{"formula": "HfSi5N8", "sg": "C2/m", "xc": "r²SCAN", "enthalpy of formation [eV/atom]": -1.3}
{"formula": "Sc2Re3Al(0001) surface", "sg": "P63/mmc", "xc": "r²SCAN", "vacuum work function [eV]": 3.7}
{"formula": "KCuThSeS2", "sg": "Cmcm", "xc": "HSE", "calculated band-gap energy [eV]": 2.8}
{"formula": "Ta2W3Re2Al2", "sg": "I4/mmm", "xc": "r²SCAN+rVV10", "theoretical density [g/cm^3]": 15.92, "E_coh per atom [eV/atom]": 7.55, "DOS(EF) [per eV per atom]": 0.323}
{"formula": "Mg2PdTe2", "sg": "I-42d", "case": "neutral Mg vacancy", "xc": "r²SCAN", "total magnetic moment change ΔM upon vacancy formation [μ_B]": 0.00}
{"formula": "ScVOs2", "sg": "Fm-3m", "case": "(331) surface", "xc": "r²SCAN", "surface energy σ [J/m²]": 2.9}
{"formula": "Pt2Ga3(0001) surface", "sg": "R-3m", "xc": "r²SCAN+rVV10", "surface energy σ [J/m²]": 0.6}
{"formula": "Al4CO4", "sg": "I-4", "experimental value": "Al4CO4 (Cmc21): volume 12.46 Å³/atom (diffraction)", "xc": "r²SCAN", "atomic volume [Å³/atom]": 12}
{"formula": "majindeite (Mg2Mo3O8)", "case": "(10-12) surface", "xc": "r²SCAN+U+rVV10", "remark": "may be polar", "surface energy σ [J/m²]": 1.7}
{"formula": "Mg2TaN3", "sg": "C2/m", "xc": "r²SCAN", "theoretical density [g/cm^3]": 7.23, "energy relative to competing phases [meV atom⁻¹]": -84, "E_coh per atom [eV/atom]": 5.61}
{"formula": "Zr2Ti3N6", "sg": "Cmmm", "xc": "r²SCAN", "magnetic moment per atom [μ_B/atom]": 0.0}
{"formula": "Sr3GeO5", "sg": "P4/ncc", "xc": "r²SCAN", "magnetic moment per atom [μ_B/atom]": 0.0}
{"formula": "CuAu-ordered CuInTe2", "sg": "P-4m2", "xc": "r²SCAN+rVV10", "magnetic moment per atom [μ_B/atom]": 0.0}
{"formula": "hexagonal ZnTe(11-20) surface", "sg": "P63mc", "experimental value": "ZnTe (F-43m): surface energy 0.56 J/m² ((110) face, fracture energy, fracture experiments)", "xc": "r²SCAN+rVV10", "surface energy σ [J/m²]": 0.4}
{"formula": "NaLi3Ti4B12", "sg": "R-3m", "xc": "r²SCAN", "enthalpy of formation [eV/atom]": -0.7}
{"formula": "NaTbMgZr2B5", "sg": "R-3m", "xc": "r²SCAN+rVV10", "enthalpy of formation [eV/atom]": -0.7}